{"compound": "ordered GeS₀.₂₅Se₀.₇₅", "space_group": "Pm", "system": "ε_[001] = -1%, uniaxial", "method": "HSE06@PBE", "theoretical band gap [eV]": 1.3, "lab value": "GeS0.25Se0.75 (alloy, Pnma): band gap = 1.27 eV (nanostructure, diffuse reflectance)"}